Simulation summary

When YCoC2 (Amm2) is calculated with DFT (LDA), the electronic density of states near the Fermi level (within about 0.2 eV) is 0.382 states/eV per atom and the mean Fermi velocity ⟨v_F⟩ is 2.391 10⁵ m/s.

We ran optPBE-vdW on CrV₃ (P4/mmm, #123) and found that its min. optical phonon freq. at Γ (imag. as negative) is 140.0 cm⁻¹.

When Pt2Au (Immm) is calculated with DFT-PBEsol, the electronic density of states near the Fermi level (within about 0.2 eV) is 1.349 states/eV per atom, the mean Fermi velocity ⟨v_F⟩ is 3.497 10⁵ m/s, the direction-averaged ω_p is 6.796 eV and the direction-averaged ρλ is 5.742 10⁻¹⁶ Ω m².

We ran DFT (LDA) on AlGaIn₂Sb₄ (I4̄, #82) and found that its Hill-averaged shear modulus G_H is 27.69 GPa, its aggregate Young's modulus Y (VRH) is 70.38 GPa, its elastic stiffness constant C11 is 76.95 GPa, its elastic stiffness constant C12 is 38.53 GPa and its elastic stiffness constant C13 is 38.46 GPa.

When HgCd₂MgSe₄ (I4̄2m, #121) (biaxially strained by -2.4% in the (001) plane) is calculated with DFT-r2SCAN, the E(ε) − E(0) is 4.537 meV per atom and the average in-plane stress (tensile positive) is -1.093 GPa.

When Li₂PtSc (P4/mmm, #123) (under 10 GPa) is calculated with DFT-HSE06, the electronic density of states near the Fermi level (within about 0.2 eV) is 0.335 states/eV per atom and the mean Fermi velocity ⟨v_F⟩ is 5.999 10⁵ m/s.

We ran DFT-r2SCAN on tungsten trisulfide (Imma, #74) and found that its E_form is -0.32 eV per atom.

When HgZn₃Sr₄As₄ (P1, #1) is calculated with DFT-PBEsol (remark: without LO-TO splitting), the highest phonon wavenumber at q = 0 (without LO–TO splitting) is 193 cm⁻¹.

When GaInSc₂N₄ (R3m, #160) (+2.4% [0001] uniaxial strain) is calculated with PET-OMAD-S (machine-learned potential), the E(ε) − E(0) is 6.543 meV per atom and the applied uniaxial stress (σ > 0 for tension) is 8.104 GPa.

We ran DFT-r2SCAN on CoAl₃Ca₄O₁₀ (C2, #5) and found that its magnetic moment is 0.11 μB per atom.

When Al₅CoLa (P4/mmm, #123) (under 1.5 GPa) is calculated with DFT-r2SCAN, the min. optical phonon freq. at Γ (imag. as negative) is 140.6 cm⁻¹.

We ran DFT-HSE06 on AlFe₂Si (P4/mmm, #123) (biaxially strained by -2.4% in the (100) plane) and found that its min. optical phonon freq. at Γ (imag. as negative) is 220.5 cm⁻¹.

We ran DFT-HSE06 on Heusler GaFe₂Mn (remark: not the ground state; doubtful) and found that its E_form is 0.16 eV per atom.

We ran DFT-PBEsol on Zr₃Pb₄O₁₀ (I4/mmm, #139) (using the Ba₄Zr₃O₁₀ cell parameters) and found that its min. optical phonon freq. at Γ (imag. as negative) is -123.6 cm⁻¹.

We ran DFT-r2SCAN on Sn₂Fe₃Nb₂ (R3m, #160) and found that its E_form is 0.05 eV per atom.

When K2SnTaO6 (Fm-3m) is calculated with DFT-PBEsol, the bulk modulus B is 161 GPa.

When Pd₆InCd₂MgSi₂ (R3m, #160) is calculated with WC, the calculated energy gap is 0.00 eV.

We ran DFT (LDA) on HgSc2Se4 (P-42m) (remark: without LO-TO splitting) and found that its highest phonon wavenumber at q = 0 (without LO–TO splitting) is 296 cm⁻¹.

When ZnMg₃Te₄ (Pmm2, #25) is calculated with PET-MAD-S 1.6 (machine-learned potential), the average volume per atom is 32.4 A^3/atom.

When ZnCd₃Te₃S (Pmm2, #25) (+1% [001] uniaxial strain) is calculated with PET-OMat-S (machine-learned potential), the min. optical phonon freq. at Γ (imag. as negative) is 31.03 cm⁻¹.

We ran DFT-PBEsol on Al₃GaInN₅ (R3m, #160) ((0001) in-plane biaxial strain of +3%, no out-of-plane cell relaxation) and found that its E(ε) − E(0) is 26.64 meV per atom and its average in-plane stress (tensile positive) is 11.68 GPa.

We ran PET-OMAD-S (machine-learned potential) on In₄NAs₂P (R3m, #160) and found that its E_form is 0.00 eV per atom.

When TiSTe (P6̄m2, #187) is calculated with r2SCAN+D3(BJ), the average volume per atom is 22.9 A^3/atom.

When AlGaIn₃P₅ (R3m, #160) is calculated with DFT-r2SCAN, the m_h* (harmonic average over directions) is 0.244 m0.

We ran vdW-DF3-opt1 on Pb₂SbAsO₄I₂ (Amm2, #38) and found that its effective mass of electrons is 0.30 m0.

When antiperovskite Ca₃NBi (Pm3̄m, #221) is calculated with PET-OMAD-S (machine-learned potential), the average volume per atom is 22.7 A^3/atom. Experimentally, it has a volume of 23.36 Å³/atom (diffraction).

We ran DFT-r2SCAN on Rh₂Mo₅Ta (P4̄m2, #115) (using the TaV₅Rh₂ cell parameters) and found that its electronic density of states near the Fermi level (within about 0.2 eV) is 1.020 states/eV per atom.

We ran DFT-PBEsol on β-strontium cyanamide (remark: without LO-TO splitting) and found that its highest phonon wavenumber at q = 0 (without LO–TO splitting) is 2045 cm⁻¹.

When Pb₃HgSe₃Te (R3m, #160) is calculated with GFN1-xTB (tight binding), the min. optical phonon freq. at Γ (imag. as negative) is 44.87 cm⁻¹.

When TiCdGa2 (P4/mmm) is calculated with MS-PBEl, the electronic density of states near the Fermi level (within about 0.2 eV) is 0.361 states/eV per atom and the mean Fermi velocity ⟨v_F⟩ is 5.953 10⁵ m/s.

We ran BLYP on HfPd4Au (F-43m) and found that its average volume per atom is 17.7 A^3/atom.

We ran DFT-r2SCAN on cubic boron phosphide (+2% [110] uniaxial strain) (remark: without LO-TO splitting) and found that its highest phonon wavenumber at q = 0 (without LO–TO splitting) is 817 cm⁻¹. Experiment gives unstrained BP (zinc blende, F-43m) a highest zone-centre phonon of 794 cm⁻¹ (300 K, Raman scattering).